Computed values

| Compound | Symmetry | Case | Functional | Result | measured |
|---|---|---|---|---|---|
| Hf2Mo2C3 | R-3m | - | r2SCAN meta-GGA | crystallographic density Dx 10.94 g/cc; average nearest-neighbor distance ⟨dNN⟩ 2.193 angstrom; a-axis lattice constant 3.160 angstrom; length of lattice vector c 30.79 angstrom; average distance from the Hf site to its 3 nearest neighbors 2.208 angstrom | - |
| ordered VSi0.5Ge0.5 | Pmmm | - | r2SCAN meta-GGA | crystallographic density Dx 6.246 g/cc; average nearest-neighbor distance ⟨dNN⟩ 2.497 angstrom; a-axis lattice constant 3.310 angstrom; unit-cell parameter b 3.738 angstrom; length of lattice vector c 4.353 angstrom; average distance from the V site to its 12 nearest neighbors 2.700 angstrom | - |
| C5OsSe5 | C2/c | - | r²SCAN+rVV10 | crystallographic density Dx 3.814 g/cc; average nearest-neighbor distance ⟨dNN⟩ 1.705 angstrom; a-axis lattice constant 13.72 angstrom; unit-cell parameter b 7.817 angstrom; length of lattice vector c 11.48 angstrom; lattice parameter β (conventional cell) 114.1 deg | - |
| ZnSnO2 | Imma | - | r²SCAN+D3(BJ) | crystallographic density Dx 5.423 g/cc; average nearest-neighbor distance ⟨dNN⟩ 2.047 angstrom; a-axis lattice constant 5.420 angstrom; unit-cell parameter b 5.513 angstrom; length of lattice vector c 8.859 angstrom; average distance from the Zn site to its 4 nearest neighbors 1.995 angstrom | - |
| Br | Cmce | - | r²SCAN+D3(BJ) | crystallographic density Dx 4.248 g/cc; average nearest-neighbor distance ⟨dNN⟩ 2.354 angstrom; a-axis lattice constant 6.859 angstrom; unit-cell parameter b 4.194 angstrom; length of lattice vector c 8.686 angstrom; first-shell ⟨d⟩ at the Br site 2.354 angstrom | density 4.05 g/cm³ (solid, solid), a = 6.726, b = 4.645, c = 8.702 Å (250 K, diffraction, on the paper's own axes) |
| RhCo5 | C2/m | - | GGA-PBEsol | crystallographic density Dx 9.958 g/cc; average nearest-neighbor distance ⟨dNN⟩ 2.443 angstrom; a-axis lattice constant 8.280 angstrom; unit-cell parameter b 2.522 angstrom; length of lattice vector c 6.998 angstrom; lattice parameter β (conventional cell) 114.9 deg | - |
| Hf3SnS5Se3 | P3m1 | - | r²SCAN+D3(BJ) | crystallographic density Dx 6.169 g/cc; average nearest-neighbor distance ⟨dNN⟩ 2.587 angstrom; a-axis lattice constant 3.685 angstrom; length of lattice vector c 24.07 angstrom; average distance from the Sn site to its 6 nearest neighbors 2.673 angstrom | - |
| Mg2Hg4SSe5 | P3m1 | - | r2SCAN meta-GGA | crystallographic density Dx 6.331 g/cc; average nearest-neighbor distance ⟨dNN⟩ 2.602 angstrom; a-axis lattice constant 4.296 angstrom; length of lattice vector c 20.97 angstrom; average distance from the Mg site to its 4 nearest neighbors 2.576 angstrom | - |
| La2Ni4AlSi3 | P-4m2 | - | GGA-PBEsol | crystallographic density Dx 6.475 g/cc; average nearest-neighbor distance ⟨dNN⟩ 2.517 angstrom; a-axis lattice constant 4.066 angstrom; length of lattice vector c 9.676 angstrom; average distance from the La site to its 16 nearest neighbors 3.135 angstrom | - |
| VSb3Te8 | R-3m | - | r²SCAN+D3(BJ) | crystallographic density Dx 6.362 g/cc; average nearest-neighbor distance ⟨dNN⟩ 2.839 angstrom; a-axis lattice constant 8.218 angstrom; length of lattice vector c 19.24 angstrom; average distance from the Te site to its 3 nearest neighbors 2.919 angstrom | - |
| Ti3Ru2Ga3 | P-62m | - | r2SCAN meta-GGA | crystallographic density Dx 7.395 g/cc; average nearest-neighbor distance ⟨dNN⟩ 2.626 angstrom; a-axis lattice constant 6.886 angstrom; length of lattice vector c 3.034 angstrom; average distance from the Ga site to its 12 nearest neighbors 2.864 angstrom | - |
| ReIr3 | P63/mmc | - | r2SCAN meta-GGA | crystallographic density Dx 22.12 g/cc; average nearest-neighbor distance ⟨dNN⟩ 2.699 angstrom; a-axis lattice constant 5.495 angstrom; length of lattice vector c 4.379 angstrom; average distance from the Re site to its 12 nearest neighbors 2.724 angstrom | - |
| Ta2MnS2Se4 | P3m1 | ferromagnetic (10-10) planes stacked antiferromagnetically | rev-vdW-DF2 | crystallographic density Dx 7.207 g/cc; average nearest-neighbor distance ⟨dNN⟩ 2.510 angstrom | - |
| C2Si3 | Imma | - | r2SCAN meta-GGA | crystallographic density Dx 2.929 g/cc; average nearest-neighbor distance ⟨dNN⟩ 1.891 angstrom; a-axis lattice constant 3.169 angstrom; unit-cell parameter b 3.216 angstrom; length of lattice vector c 24.10 angstrom; average distance from the C site to its 4 nearest neighbors 1.888 angstrom | - |
| ordered Cd0.5Hg0.5BeSe2 | I-42m | - | HSE06 hybrid DFT | crystallographic density Dx 5.969 g/cc; average nearest-neighbor distance ⟨dNN⟩ 2.370 angstrom; a-axis lattice constant 5.531 angstrom; length of lattice vector c 11.77 angstrom; average distance from the Se site to its 4 nearest neighbors 2.458 angstrom | - |
| Au4Ge | I-42m | - | r2SCAN meta-GGA | crystallographic density Dx 15.05 g/cc; average nearest-neighbor distance ⟨dNN⟩ 2.558 angstrom; a-axis lattice constant 5.871 angstrom; average distance from the Ge site to its 8 nearest neighbors 2.579 angstrom | - |
| ZrZnPbAl | Pmmm | - | GGA-PBEsol | crystallographic density Dx 8.426 g/cc; average nearest-neighbor distance ⟨dNN⟩ 2.938 angstrom; a-axis lattice constant 4.146 angstrom; unit-cell parameter b 4.163 angstrom; length of lattice vector c 4.461 angstrom; average distance from the Pb site to its 12 nearest neighbors 3.011 angstrom | - |
| Ba2GaAgO4 | P4/mmm | - | HSE06 hybrid DFT | crystallographic density Dx 6.506 g/cc; average nearest-neighbor distance ⟨dNN⟩ 2.182 angstrom; a-axis lattice constant 3.948 angstrom; length of lattice vector c 8.453 angstrom; average distance from the Ga site to its 6 nearest neighbors 2.046 angstrom | - |
| BaZrPb2O6 | P4mm | - | HSE06 hybrid DFT | crystallographic density Dx 8.155 g/cc; average nearest-neighbor distance ⟨dNN⟩ 2.212 angstrom; a-axis lattice constant 4.208 angstrom; length of lattice vector c 8.496 angstrom; first-shell ⟨d⟩ at the Zr site 2.012 angstrom | - |
| TaNbS5 | Pm | - | r2SCAN meta-GGA | crystallographic density Dx 4.183 g/cc; average nearest-neighbor distance ⟨dNN⟩ 2.382 angstrom; a-axis lattice constant 4.896 angstrom; unit-cell parameter b 4.747 angstrom; length of lattice vector c 7.807 angstrom; lattice parameter β (conventional cell) 108.2 deg | - |
| GaAl4Sb5 | I-4m2 | - | HSE06 hybrid DFT | crystallographic density Dx 4.459 g/cc; average nearest-neighbor distance ⟨dNN⟩ 2.669 angstrom; a-axis lattice constant 4.363 angstrom; length of lattice vector c 30.78 angstrom; average distance from the Sb site to its 4 nearest neighbors 2.670 angstrom | - |
| NbWRh6 | P-3m1 | - | GGA-PBEsol | crystallographic density Dx 13.23 g/cc; average nearest-neighbor distance ⟨dNN⟩ 2.666 angstrom; a-axis lattice constant 5.452 angstrom; length of lattice vector c 8.718 angstrom; average distance from the Rh site to its 12 nearest neighbors 2.706 angstrom | - |
| TaSn2 | Fddd | - | r2SCAN meta-GGA | crystallographic density Dx 10.36 g/cc; average nearest-neighbor distance ⟨dNN⟩ 2.882 angstrom; a-axis lattice constant 5.680 angstrom; unit-cell parameter b 9.809 angstrom; length of lattice vector c 19.26 angstrom; average distance from the Ta site to its 10 nearest neighbors 2.916 angstrom | a = 5.628, b = 9.801, c = 19.177 Å (diffraction, on the paper's own axes) |
| Ag6CdGa | P4/mmm | - | r2SCAN meta-GGA | crystallographic density Dx 9.881 g/cc; average nearest-neighbor distance ⟨dNN⟩ 2.878 angstrom; average distance from the Cd site to its 12 nearest neighbors 2.936 angstrom | - |